Computed values

* SrPbCuO3 (Imm2), (100) surface, 7.0 Å film: GGA-PBEsol mean nearest-neighbour (NN) spacing 2.060 Å, height difference between the highest and lowest nuclei in the film 5.770 Å, shortest interatomic contact 1.912 Å
* ZnSe, Au-for-Zn substitution (Au_Zn), 1 out of 16: LDA calculated maximum gap around the Fermi energy 0.633 eV, calculated occupied-unoccupied gap 0.000 eV; vs expt.: undoped ZnSe (F-43m): band gap = 2.6 eV (300 K)
* zinc-blende SnC (F-43m), (110) surface, 3.6 Å film, hydrogen-capped: GGA-PBEsol ionization potential (IP) 4.99 eV
* trigonal Be2BiI(11-20) surface (P3m1), 6.2 Å thick film: HSE06+D3(BJ) (remark: doubtful: the cells may differ in a second way, such as a distortion that only some of them made, so their differences needn't come from the stated change) ionization potential (IP) 4.41 eV
* W2Mo2S7Te (P3m1), P substituting for S (site 1 of 7), 1 in 21: rVV10 substitution energy 1.62 eV
* Pb2SSe (R3m), (11-20) surface, 4.2 Å film: PET-MAD-S 1.6 (machine-learned potential) specific surface energy 0.22 J m⁻²
* orthorhombic SrSnO3 (Imma), N-for-O substitution (N_O) (3-fold site), 1 out of 24: WC (remark: doubtful: it includes the strain energy of another functional's geometry) substitution energy 4.72 eV
* trigonal Ga2NP(11-20) surface (P3m1), 5.3 Å thick film: r²SCAN (remark: doubtful: it includes the strain energy of another functional's geometry) specific surface energy 0.70 J m⁻²
* monoclinic SiO2 (Cc): HSE06@PBE calculated E_gap 7.56 eV; vs expt.: SiO2 (quartz, P3121): band gap = 9.0 eV (approximate)
* monoclinic In3GaN4 (Pm), Mg-for-Ga substitution (Mg_Ga), 1 out of 4: LDA a-axis length 5.562 Å, lattice parameter b 3.420 Å, lattice constant c 5.945 Å, ⟨dNN⟩ (dopant site, 4-fold coordination) 2.093 Å, relative change in volume per atom 0.776 %
* orthorhombic Ba2HgBi2 (Ibam): PBE+D3 average volume per atom 40.8 Å^3/atom
* tetragonal ZrO2(100) surface (P4_2/nmc), 3.6 Å thick film: GGA-PBEsol ionization potential (IP) 6.14 eV
* θ-Al2Cu(101) surface, 3.7 Å thick film: GGA-PBEsol work function φ 4.50 eV
* Nb2SnS (Imm2), (010) surface, 7.1 Å film: GGA-PBEsol specific surface energy 1.83 J m⁻²
* beta-Ge3N4(0001) surface (P6_3/m), 6.2 Å thick film: HSE06@PBE ionization potential (IP) 7.01 eV
* BeZn4SeTe4 (Cm), Sb substituting for Zn (site 4 of 4), 1 in 12: revPBE (remark: doubtful: it includes the strain energy of another functional's geometry) substitution energy 2.68 eV
* ScTaO4 (I41md): GGA-PBE calculated E_gap 3.21 eV
* tetragonal TaWMo(110) surface (I4mm), 9.0 Å thick film: GGA-PBEsol near-Fermi-level density of states (DOS, window half-width ≈ 0.2 eV) 0.763 states/eV per atom
* trigonal ZrCo6Ge6 (P-31m): r²SCAN near-Fermi-level density of states (DOS, window half-width ≈ 0.4 eV) 0.577 states/eV per atom
* rhombohedral La2GaAlO6(11-20) surface (R-3), 5.4 Å thick film: PBE+D3(BJ) calculated min. direct gap 3.569 eV
* orthorhombic TaTi3Si3Ge (Pmm2), neutral Si antisite on the Ti site (Si_Ti) (site 3 of 3), 32-site supercell: r²SCAN near-Fermi-level density of states (DOS, window half-width ≈ 0.4 eV) 0.495 states/eV per atom
* monoclinic CdMnCl4 (P2/m), 2D slab, 1L: rev-vdW-DF2 electron affinity (EA) 4.68 eV
* monoclinic Sn3Si4Ge (Cm): r²SCAN near-Fermi-level density of states (DOS, window half-width ≈ 0.4 eV) 0.137 states/eV per atom, ΔE_mix vs. Cm Sn3Ge5 and Cm Sn3Si5 2.814 meV atom⁻¹
* zincblende SiGe: GGA-PBE average volume per atom 22.1 Å^3/atom
* rocksalt ZrN (Fm-3m): GGA-PBEsol Hill-averaged Poisson ratio 0.250, aggregate compressional wave velocity VP 8.107 km/s, polycrystalline transverse sound velocity 4.680 km/s, elastic Debye temperature θD 679.3 K; vs expt.: Poisson's ratio = 0.26, Debye temperature = 515 K (calorimetric)
* hexagonal HfZrN2 (P-6m2): GGA-PBEsol average volume per atom 11.6 Å^3/atom
* GeSi5 (P3m1), (11-20) surface, 5.9 Å film, hydrogen-capped: PET-OMAD-S (machine-learned potential) surface energy γ relative to the bulk crystal and gas-phase H2 0.162 J m⁻²
* tetragonal CaFe2PAs (I4mm): GGA-PBEsol near-Fermi-level density of states (DOS, window half-width ≈ 0.2 eV) 0.450 states/eV per atom
* NaLiNb2O6 (R3): PBEsol+D3(BJ)-ATM elastic Debye temperature θD 455.2 K
* rhombohedral GaAlNAs (R3m), Fe-for-Ga substitution (Fe_Ga), 1 out of 7: GGA-PBE (remark: doubtful) substitution energy -0.92 eV
* W (Im-3m), (110) surface, 11.2 Å film: PET-OMat-S (machine-learned potential) specific surface energy 3.16 J m⁻²; vs expt.: W (Im-3m): mean surface energy = 2.9 J/m²
* trigonal ZrSSe (P3m1), 2D slab, layer count 3: HSE06@PBE calculated E_gap 1.54 eV; vs expt.: bulk ZrSSe (alloy, P-3m1): band gap = 1.32 eV (optical absorption)